Computed values

barium hydride iodide [P4/nmm], under +2.25% shear between [100] and [001] by LDA (VWN) -> mean electron effective mass 0.45 m_e
CoCu [P6_3/mmc], +1.6% [1-100] uniaxial strain, lateral dimensions fixed by PBE -> density of states within about 0.2 eV of the Fermi level 0.992 states/eV per atom, mean Fermi velocity 3.202 10⁵ m/s, spin polarisation near the Fermi level -65.53 %, largest spin moment on one atom 1.584 μB
AgCuNiSn [Pmn2_1] by PBE -> formation energy 0.0 eV/atom
NaSb [P2_1/c] by PBE -> lattice constant a 6.795 Å, lattice constant b 6.408 Å, lattice constant c 12.55 Å, density 3.957 g/cm³, mean distance to the nearest neighbour 3.075 Å, β of the conventional cell 117.2 °; vs experimental value: a = 6.8, b = 6.34, c = 12.48 Å (experimental cell quoted from Crystal Structures 1, on the paper's own axes), density = 4.03 g/cm³ (X-ray)
B2NiTi2 [Cmcm] by PBE -> largest spin moment on one atom 0.000 μB
AsGa2P [Pmn2_1] by PBEsol -> bulk modulus 77 GPa
GaIn2P3 [Cm], Cm configuration by MACE-MPA-0 (machine-learned potential) -> formation energy -0.3 eV/atom
cubic barium metatitanate [Pm-3m], (001) biaxial strain, ε = -1.6% by PBE -> density 6.039 g/cm³, mean distance to the nearest neighbour 2.158 Å, shortest distance from O to its first shell of neighbours 1.982 Å, longest distance from O to its first shell of neighbours 2.039 Å, strain normal to the (001) plane 1.223 %; vs experimental value: unstrained BaTiO3 (cubic perovskite, Pm-3m): density = 6 g/cm³ (approximate)
GeSSe3Sn [P3m1] by RPBE+D3 (remark: doubtful: the gap is so narrow that the bands may be inverted) -> hole mass (harmonic mean over directions) 0.461 m_e
rutile vanadium(IV) oxide by r2SCAN -> density of states within about 0.2 eV of the Fermi level 0.451 states/eV per atom, spin polarisation near the Fermi level 100 %, shear modulus (Hill average) 123.0 GPa, Young's modulus (Hill average) 316.1 GPa, elastic constant C11 324.1 GPa, elastic constant C12 232.8 GPa
CdMnTe2 [Pmmm] by PBEsol -> lattice constant a 4.121 Å, lattice constant b 4.147 Å, lattice constant c 5.889 Å, density 6.971 g/cm³, mean distance to the nearest neighbour 2.923 Å
Fe2PtPdNi2 [P2/m], +1.5% shear strain between [001] and [010] by PBE -> net magnetic moment 1.3 μB/atom
Ba2ScRuO6 [Fm-3m] by MACE-MPA-0 (machine-learned potential) -> volume 14 Å³/atom
AlGaNi6 [P4/mmm], pressure: 1.5 GPa by r2SCAN -> density of states within about 0.2 eV of the Fermi level 0.575 states/eV per atom, spin polarisation near the Fermi level -62.20 %, largest spin moment on one atom 0.337 μB
HfSi2Ti [P2_1/m], (100) biaxial strain, ε = +2% by PBEsol -> density of states within about 0.2 eV of the Fermi level 0.292 states/eV per atom, energy relative to the unstrained cell 12.42 meV/atom, mean in-plane stress, positive in tension 5.987 GPa
HfNSiZr [R3m] by PBEsol -> volume 15 Å³/atom
FeI6Sr2 [Fm-3m] by PET-OMat-S (machine-learned potential) -> formation energy -1.1 eV/atom
MoSSe [P6_3mc], (0001) biaxial strain, ε = +0.8% by GFN1-xTB (tight binding) (remark: doubtful: it relaxed to a cell whose proportions differ from the given one's by over 8%) -> energy relative to the unstrained cell 1.284 meV/atom, mean in-plane stress, positive in tension 1.327 GPa
Pb2STe [P4/mmm] by PBEsol -> formation energy -0.4 eV/atom
NbO6Pb2Sc [Pmm2], +0.5% strain applied along the [010] axis by MACE-MPA-0+D3(BJ) (machine-learned potential) -> volume 14 Å³/atom
CdI2-type magnesium diiodide, under +2.25% shear between [1-100] and [11-20] by PBE+D3(BJ) -> static dielectric constant 7
Cd2Se3TeZn2 [Pmm2], under +3.6% shear between [001] and [010] by HSE06@PBE -> calculated band gap 1.1 eV
HfO6Sr2Zr [Pmm2] by SevenNet-l3i5 (machine-learned potential) -> bulk modulus 144 GPa
B6GdNi12 [R-3m] by PBE+U -> formation energy -0.4 eV/atom
GaGeSbTe4, freestanding sheet, under an in-plane biaxial strain of +3.6% by PBEsol -> energy relative to the unstrained cell 15.49 meV/atom, mean in-plane stress, positive in tension 3.562 N/m
SrCaRu2O6 [I-42m] by r2SCAN -> net magnetic moment 0.4 μB/atom
LiPdO6Cl [P312] by RPBE -> formation energy 0.0 eV/atom
B7NiY3 [Cmcm] by PBE -> formation energy -0.5 eV/atom
MoS2Te2W, freestanding sheet, under an in-plane biaxial strain of +4% by MS2 (remark: doubtful) -> electron affinity 5.2 eV
AuHgPb8 [C222] by PBE (remark: doubtful) -> density of states at the Fermi level 0.437 states/eV per atom
AgIn2 [Fm-3m] by PET-OMat-S (machine-learned potential) -> volume 25 Å³/atom; vs experimental value: AgIn2 (I4/mcm): volume = 22.17 Å³/atom (diffraction)
Ag3Cd2Zr3 [Pmm2] by PET-OMat-S (machine-learned potential) -> formation energy 0.0 eV/atom